PBE gives TiNbRu2 [Fm-3m] (at 5 GPa) a volume per atom of 15.1 Å³/atom.
PBE gives Fe13Co3 [P4/mmm] (-1.5% biaxial strain in the (001) plane) a volume per atom of 11.4 Å³/atom.
r2SCAN gives CdMgO$_3$Zn [P3m1, no. 156] ((11-20) biaxial strain, ε = +1%) a volume per atom of 10.8 Å³/atom.
PBE predicts that ordered W$_{0.5}$Mo$_{0.5}$O$_3$ [Pmma, no. 51] ((100) biaxial strain, ε = -2%) has a volume per atom of 13.9 Å³/atom.
r2SCAN predicts that CdH$_2$Li [P4/mmm, no. 123] (external pressure of 10 GPa) has a volume per atom of 10.1 Å³/atom.
PBE+D3(BJ) predicts that CdSnAs$_2$ (cadmium tin arsenide) [R3m, no. 160] has a volume per atom of 28.3 Å³/atom.
r2SCAN+D3(BJ) predicts that WMoP2I2 [Pmc21] has a volume per atom of 22.5 Å³/atom.
PBE+D3(BJ) predicts that Ti3ReS8 [P-6m2, no. 187] has a volume per atom of 17.9 Å³/atom.
PET-OMat-S (machine-learned potential) predicts that AlIn$_2$P$_2$Sb [I4mm, no. 107] has a volume per atom of 23.7 Å³/atom.
PBE predicts that Li$_2$NbO$_6$Ta [R-3, no. 148] has a volume per atom of 10.9 Å³/atom.
r2SCAN predicts that SnSi3C2Ge2 [Pm] (at 20 GPa) has a volume per atom of 13.6 Å³/atom.
PBEsol predicts that ordered Ta$_{0.25}$Nb$_{0.75}$Sb [C2, no. 5] has a volume per atom of 20.7 Å³/atom.
PBEsol predicts that NbO$_4$Zr [P2$_1$, no. 4] has a volume per atom of 11.1 Å³/atom.
PBE gives Ga2B3N3P2 [Cm] a volume per atom of 10.5 Å³/atom.
GFN1-xTB (tight binding) predicts that face-centered cubic palladium (under uniaxial strain of -0.5% in the [111] direction) has a volume per atom of 15.8 Å³/atom. Experiment gives unstrained Pd (Fm-3m) a volume of 14.71 Å³/atom (diffraction).
PBE gives AlN$_2$Y [P-4m2, no. 115] a volume per atom of 14.2 Å³/atom.
PBE predicts that NaCl-type scandium bismuthide has a volume per atom of 27.4 Å³/atom.
PBE predicts that Mg$_2$O$_6$TiZr [P4/mmm, no. 123] (external pressure of 5 GPa) has a volume per atom of 12.2 Å³/atom.
r2SCAN predicts that In (indium) [I4/mmm, no. 139] (remark: doubtful: it relaxed to a cell whose proportions differ from the given one's by over 8%) has a volume per atom of 26.6 Å³/atom. Experimentally, it has a volume of 25.49 Å³/atom (diffraction).
PBEsol gives MoN$_2$Ru [R-3m, no. 166] (external pressure of 6 GPa) a volume per atom of 9.5 Å³/atom.
r2SCAN gives SrZn2Sb2 [P-3m1] a volume per atom of 27.3 Å³/atom. As measured, SrZn2Sb2 (P-3m1) has a volume of 27.06 Å³/atom (diffraction).
SevenNet-0 (machine-learned potential) gives HfO$_8$Ta$_3$ [P4/mmm, no. 123] a volume per atom of 10.6 Å³/atom.
GFN1-xTB (tight binding) gives ordered CoGe$_{0.25}$Si$_{0.75}$ [R3, no. 146] ((0001) biaxial strain, ε = +1%) a volume per atom of 11.7 Å³/atom.
PET-OMAD-S (machine-learned potential) predicts that GaInTe$_3$ [P6$_3$/mmc, no. 194] has a volume per atom of 31.3 Å³/atom.